Calculated properties

Within PET-MAD-S 1.6+D3(BJ) (machine-learned potential), Li4Sc2Al2Se3S5 in P1 is found to have an atomic volume of 22 A^3/atom.
Within DFT-PBEsol, PbMg2ZnSe4 in Pm is found to have an atomic volume of 28 A^3/atom.
AsSbSeTe$_2$ in C2, #5 (under an applied pressure of 3 GPa) was studied in DFT (LDA), where its atomic volume equals 26 A^3/atom.
BaAl$_4$O$_7$ in C2/c, #15 (uniaxial strain ∥ [001]: +3.6%) was studied in DFT-PBEsol, where its atomic volume equals 14 A^3/atom.
In experiments on C8H6N2O2S4 (P-1) at ambient pressure, the volume is 12.81 Å³/atom (298 K, diffraction). Within HSE06+D3, C$_8$H$_6$N$_2$O$_2$S$_4$ in P$\bar{1}$, #2 (under an applied pressure of 4 GPa) is found to have an atomic volume of 10 A^3/atom.
Ti$_2$MoIr$_2$CoAl$_2$ in P$\bar{4}$m2, #115 was studied in DFT-PBEsol, where its atomic volume equals 14 A^3/atom.
Pd5Cu4 in I4/mmm (-2% biaxial strain in the (100) plane) was studied in DFT-PBEsol, where its atomic volume equals 13 A^3/atom.
Within DFT-PBEsol, CuMoSe$_4$ in P$\bar{1}$, #2 is found to have an atomic volume of 19 A^3/atom.
Sn$_3$SiS$_4$Se$_4$ in P2/m, #10 (+0.75% (100) biaxial strain) was studied in PET-OMAD-S+D3(BJ) (machine-learned potential) (remark: doubtful: it relaxed to a cell whose proportions differ from the given one's by over 8%), where its atomic volume equals 22 A^3/atom.
Ti$_3$Pd$_5$ in P4/mmm, #123 was studied in r2SCAN+SOC, where its atomic volume equals 15 A^3/atom.
Sc2RePt3Si4 in P-4m2 was studied in DFT-HSE06, where its atomic volume equals 16 A^3/atom.
Au$_5$In in R32, #155 was studied in DFT-PBEsol, where its atomic volume equals 18 A^3/atom.
Within DFT-PBEsol, Nb$_5$MnAu$_4$ in P4/mmm, #123 is found to have an atomic volume of 16 A^3/atom.
ordered Hg$_{0.5}$Zn$_{0.5}$Se in P$\bar{4}$m2, #115 (Pm-type order, 67% pairs of dissimilar atoms) was studied in Stillinger-Weber (force field), where its atomic volume equals 25 A^3/atom.
HfCuSi$_2$ in P4/nmm, #129 was studied in DFT-HSE06, where its atomic volume equals 15 A^3/atom.
Within MACE-MPA-0 (machine-learned potential), W$_3$Ir in Pm$\bar{3}$n, #223 is found to have an atomic volume of 15 A^3/atom.